DFT results

According to HSE06, cubic NiSrO3 (remark: doubtful) has a volume of 11 Å³ per atom.

At the r²SCAN level, orthorhombic Cd3MgO4 in Pmmm (+3% isotropic strain within the (001) plane) shows a volume of 13 Å³ per atom.

At the r2SCAN+D3(BJ) level, triclinic C14H12Cl6Si2 in P-1 (P = 1.5 GPa) shows a volume of 12 Å³ per atom. As measured, C14H12Cl6Si2 (P-1) at ambient pressure has a volume of 13.78 Å³/atom (293 K, diffraction).

According to rVV10, triclinic C16H2Br2F10N4 in P-1 has a volume of 12 Å³ per atom. Experiment gives it a volume of 12.45 Å³/atom (100 K, diffraction).

According to SOGGA11-X, rhombohedral CuGaSO in R3m has a volume of 15 Å³ per atom.

At the HSE06+D3(BJ) level, rhombohedral Al4Te2SeS in R3m shows a volume of 26 Å³ per atom.

At the PBEsol level, monoclinic BaAs2O6 in C2/c (uniaxial [001] strain of +1.5%) shows a volume of 14 Å³ per atom.

At the PET-OMat-S (machine-learned potential) level, rhombohedral WMoLu2N6 in R3 shows a volume of 12 Å³ per atom.

At the HSE06 level, cubic Pt6ZnMg in Fm-3m (-1.6% isotropic strain within the (111) plane) shows a volume of 15 Å³ per atom.

According to r2SCAN+D3(BJ), hexagonal MoS2 in P-6m2 has a volume of 19 Å³ per atom. Measurements on MoS2 (R3m) find a volume of 17.68 Å³/atom (diffraction).

At the LDA level, rhombohedral CuPtBa2 in R3m shows a volume of 33 Å³ per atom.

According to MACE-MPA-0 (machine-learned potential), cubic TlRhFeHf in F-43m has a volume of 17 Å³ per atom.